Computed values

- C7H4Cl2O (P21), +1.5% biaxial strain in the (001) plane: rVV10 mean atomic volume 12 A^3/atom [experiment: unstrained C7H4Cl2O (P21): volume = 12.56 Å³/atom (120 K, diffraction)]